Ba₂Lu₂O₅ (Cmcm) by hybrid DFT (HSE06) → formation energy -3.11 eV/atom
NaBrO₃ (sodium bromate) (P2₁3) by DFT (PBE) → magnetic moment 0.00 μB/atom
CuIrTe2 (P-3m1) by r2SCAN+D4 → formation energy -0.11 eV/atom
Mn₂O(PO₄) (C2/c) by hybrid DFT (HSE06) → magnetic moment 0.00 μB/atom
K₂TiN₂ (Ibam), without spin polarization by r2SCAN+rVV10 → bulk modulus 55 GPa
ScBeSi (I4₁md) by DFT (r2SCAN) → magnetic moment 0.00 μB/atom
Li₅TlSn (R3m) by DFT (r2SCAN) → density 4.64 g/cm³, energy above competing phases -6 meV/atom, cohesive energy 2.26 eV/atom, states at Fermi level 0.22 per eV per atom
KAgY₂Se₄ (Imma) by DFT (r2SCAN) → density 5.03 g/cm³, cohesive energy 4.44 eV/atom
CsCo₂In₉ (P6/mmm) by DFT (r2SCAN) → density 7.39 g/cm³, energy above competing phases 7 meV/atom, cohesive energy 2.76 eV/atom, states at Fermi level 0.24 per eV per atom
SrSeO₃ (strontium selenite) (P2₁3) by DFT (PBE) → formation energy -1.87 eV/atom [lab value: SrSeO3 (phase not stated): formation enthalpy -2.172 eV/atom (298 K)]
Cs2HBr (P4/mmm) by r2SCAN+rVV10 → volume 33.4 Å³/atom
LiCoS₂ (P3̄m1) by DFT (r2SCAN) → calculated band gap 0.99 eV
LaMn₃Ti₄O₁₂ (Im3̄) by DFT (r2SCAN) → formation energy -2.99 eV/atom
VFeCoGe (F4̄3m) by DFT (r2SCAN) → magnetic moment 0.50 μB/atom [lab value: VFeCoGe (alloy, Im-3m): saturation moment per atom 0.4481 μB (100 K, magnetization isotherm to 3 T)]
SrNi₄Ge₃ (P4/mmm) by DFT (r2SCAN) → magnetic moment 0.00 μB/atom
Tl₂P₂S₆ (Immm) by r2SCAN+rVV10 → shear modulus 12 GPa, Young's modulus 31 GPa
alpha-cristobalite silicon dioxide (P4₁2₁2) by r2SCAN0 → calculated band gap 8.65 eV [lab value: SiO2 (hexagonal, P3121): band gap 8.9 eV (direct)]
Th₃Pd₃Sb₄ (I4̄3d) by DFT (PBE) → calculated band gap 0.75 eV
Ba₃GeWO₈ (R3m) by hybrid DFT (HSE06) → calculated least direct gap 5.00 eV
wurtz-kesterite Li₂ZnSnSe₄ by DFT (r2SCAN) → magnetic moment 0.00 μB/atom
Sr₂Cr₃As₂O₂ (I4/mmm) by DFT (r2SCAN) → volume 17.0 Å³/atom
Ra₂AcBiO₆ (I4/m) by r2SCANh → calculated least direct gap 3.80 eV, density 9.03 g/cm³, energy above competing phases -76 meV/atom
CrTi₂O₅ (Cc) by r2SCAN+U → largest atomic moment 2.43 μB, magnetisation 0.00 T, lead of parallel spins over the best other order -11 meV per magnetic atom
LuPt₂Sn₂ (P6₃/mmc) by DFT (r2SCAN) → volume 22.1 Å³/atom